Calculated properties

Compound  Symmetry  Functional  Mean atomic volume [Å³/atom]  measured
Cl5InKLi  C2/c  r2SCAN+rVV10  26.1  -
Ag2Cl8RbRe  P-1  r2SCAN+rVV10  25.1  -
C6H6Cl2CuN4  P-1  r2SCAN+rVV10  11.7  volume 12.25 Å³/atom (173 K, diffraction)
Al2CaGe2Sr2  Immm  DFT-r2SCAN  27.3  -
ordered ZrTe0.5S1.5  C2/m  r2SCAN+rVV10  25.5  -
C8H6CrO3  P21/c  r2SCAN+rVV10  10.5  -
BiCa2CdSb  Cmc21  r2SCAN+rVV10  29.9  -
ScPdCuSi2  I-4m2  DFT-r2SCAN  15.3  -
Ga2IrTi5  I4/mmm  DFT-r2SCAN  15.5  -
Cl6Li2Pa  P42/mnm  DFT-r2SCAN  24.8  -
La2NiPd4Sb3  P-4m2  DFT-r2SCAN  21.6  -
AcCl6KMn  P-31c  r2SCAN+U+rVV10  30.8  -